Computed values

crystal & space group & system & theory & remark & result & observed \\
\hline
Fe₂As₂O₇ & P2₁/c & fixed Fe₂P₂O₇ cell & r²SCAN & - & calculated electronic band gap 0.00 eV & - \\
Sn7S2SeTe4 & R3m & - & r²SCAN & doubtful: the gap is so narrow that the bands may be inverted & electron effective mass 0.17 mₑ & - \\
ZrTa₃Sn₂ & Fmm2 & - & PET-OMAD-S (machine-learned potential) & - & lowest Γ-point phonon frequency excluding acoustic modes (imaginary reported as negative) 42.39 cm⁻¹ & - \\
MgWO₄ & I4₁/a & - & r²SCAN & - & volume per atom 10.9 Å³ per atom & MgWO4 (P2/c): volume 10.98 Å³/atom (diffraction) \\
HfTaS3Te & P3m1 & - & r2SCAN+rVV10 & - & mass density 7.125 g/cm3; nearest-neighbor distance averaged over all atoms 2.559 Å; unit cell dimension a 3.562 Å; unit cell dimension c 12.37 Å; Ta-site bond length averaged over the 6 nearest neighbours 2.508 Å & - \\
ordered Y₂CoIn₀.₅Ga₁.₅ & Cm & - & r²SCAN & - & volume per atom 21.0 Å³ per atom & - \\
Pt₅Pd₂Zn & I4/mmm & - & HSE06 & - & density of electronic states g(E) within roughly 0.2 eV on either side of the Fermi level 0.578 states/eV per atom & - \\
ordered Mg₀.₅Cd₀.₅CN₂ & R-3m & fixed MgZnC₂N₄ cell & mBEEF & - & electron effective mass 0.88 mₑ & - \\
AgSeO₃ & C2/m & - & SevenNet-l3i5 (machine-learned potential) & doubtful: it includes the strain energy of another functional's geometry & ΔE_f -0.48 eV per atom & - \\
C₁₂H₁₀Cl₂ZnN₂O₄ & P-1 & - & r2SCAN+D3(BJ) & - & electron effective mass 2.49 mₑ & - \\
Sc₅RhAu₄ & P4/mmm & fixed Sc₅RhPd₄ cell & r²SCAN & - & density of electronic states g(E) within roughly 0.2 eV on either side of the Fermi level 0.625 states/eV per atom & - \\
MoRu₅ & Cmmm & at 3 GPa & r²SCAN & - & density of electronic states g(E) within roughly 0.2 eV on either side of the Fermi level 1.055 states/eV per atom & - \\
Ba₂HfSnS₆ & Pmn2₁ & - & r²SCAN & - & ΔE_f -1.70 eV per atom & - \\
C₇H₃IN₄ & P2₁ & at 1.5 GPa & rVV10 & - & volume per atom 12.0 Å³ per atom & C7H3IN4 (P21) at ambient pressure: volume 13.22 Å³/atom (100 K, diffraction) \\
LiBa₄Ta₃O₁₂ & Im-3m & - & WC & doubtful: it includes the strain energy of another functional's geometry & ΔE_f -3.18 eV per atom & - \\
PbAl₂HfO₆ & Amm2 & - & vdW-DF-cx & - & calculated electronic band gap 3.40 eV & - \\
Pb₃Cd₂Se₅ & R-3m & - & MACE-MPA-0 (machine-learned potential) & - & ΔE_f -0.53 eV per atom & - \\
ZnPbTe₂ & P4/mmm & - & PET-OMAD-S (machine-learned potential) & - & lowest Γ-point phonon frequency excluding acoustic modes (imaginary reported as negative) -72.63 cm⁻¹ & - \\
spinel CoFe₂O₄ & - & - & MACE-MPA-0 (machine-learned potential) & - & volume per atom 11.4 Å³ per atom & - \\
Lu2GaSi2 & Immm & - & PBEsol & - & ΔE_f -0.72 eV per atom & - \\
AuIF₆ & Fm-3m & - & optB88-vdW & - & lowest Γ-point phonon frequency excluding acoustic modes (imaginary reported as negative) -39.70 cm⁻¹ & - \\
AgPdSn & F-43m & - & PET-OMat-S (machine-learned potential) & - & ΔE_f -0.21 eV per atom & - \\
Ag₇Cu & Fmmm & - & r²SCAN & - & ΔE_f 0.05 eV per atom & - \\
Ta₄AlW₅ & P4/mmm & -1.2% biaxial strain parallel to (100) & r2SCAN+SOC & - & density of electronic states g(E) within roughly 0.2 eV on either side of the Fermi level 0.649 states/eV per atom & - \\
TlSe-type In₀.₅Ga₀.₅Se & - & +3.6% (001) biaxial strain, out-of-plane dimension fixed & r²SCAN & doubtful: the gap is so narrow that the bands may be crossed or inverted & calculated lowest direct bandgap 0.264 eV & - \\
YLuAu4O8 & I-4 & on the lattice of YLuCu4O8 & optPBE-vdW & - & density of electronic states g(E) within roughly 0.4 eV on either side of the Fermi level 0.513 states/eV per atom & - \\
Co₃AuAl₄ & P3m1 & - & rVV10 & - & bulk modulus B 121 GPa & - \\
HfNb₃O₈ & R-3m & +1% biaxial strain parallel to (0001) & PBEsol & - & density of electronic states g(E) within roughly 0.4 eV on either side of the Fermi level 0.564 states/eV per atom; E(ε) − E(0) 1.750 meV/atom; mean in-plane stress (negative in compression) 3.031 GPa & - \\
W₂Pt₂AlCu & P2₁/m & -2% biaxial strain parallel to (001) & BLYP & - & density of electronic states g(E) within roughly 0.4 eV on either side of the Fermi level 0.493 states/eV per atom & - \\
LaNiO₃ & Imma & -1.5% biaxial strain parallel to (001) & PET-OMat-S (machine-learned potential) & - & volume per atom 11.5 Å³ per atom & unstrained LaNiO3 (R-3c): volume 11.25 Å³/atom (diffraction) \\
ordered Mg₀.₂₅Cd₀.₇₅S₀.₅Se₀.₅ & Fmm2 & - & revPBE0 & - & calculated lowest direct bandgap 2.966 eV & - \\
ScRhSnAl4 & P4/mmm & -1% biaxial strain in the (100) plane & r²SCAN & - & unit cell dimension c 6.756 Å; mass density 5.054 g/cm3; nearest-neighbor distance averaged over all atoms 2.634 Å; shortest Sc nearest-neighbour distance 2.951 Å; longest Sc bond length in the first coordination shell 3.018 Å; relative change in the (100) interplanar spacing 0.492 % & - \\